First-principles data

1. L12 Pd3Fe: DFT (LDA) calculated energy band gap 0.00 eV; vs lab value: band gap 0 eV (a metal, no gap)
2. Cu2GaAlO4 (P-3m1), under uniaxial strain of -1% in the [11-20] direction: PBE0 calculated energy band gap 3.63 eV; vs lab value: unstrained CuAl0.5Ga0.5O2 (alloy, R-3m): band gap 2.84 eV (optical absorption)
3. In4As3P (P-43m), uniaxial ε_[001] = +2.25%, ε⊥ = 0: DFT-PBE calculated energy band gap 0.00 eV
4. InGa5P6 (Cm), +3% biaxial strain in the (001) plane: PBE+rVV10L calculated energy band gap 0.72 eV
5. Heusler MnCo2Sb: rSCAN calculated energy band gap 0.00 eV
6. thenardite (Na2SO4), -1.5% equibiaxial strain in (001): DFT (r2SCAN) calculated energy band gap 6.14 eV
7. NaZnO4 (P2/m): PBE+D3(BJ) calculated energy band gap 0.00 eV
8. VNiI2F (C2/m): DFT (r2SCAN) calculated energy band gap 0.20 eV
9. spinel MnCr2O4: MS2 calculated energy band gap 1.73 eV; vs lab value: band gap 2.5 eV (single crystal, 10 K, optical conductivity onset from reflectivity)
10. cubic perovskite BaRuO3: HSEsol calculated energy band gap 0.00 eV
11. CoSn2 (I4/mcm): DFT (LDA) calculated energy band gap 0.00 eV
12. SiS2 (P6222): DFT-PBEsol calculated energy band gap 1.98 eV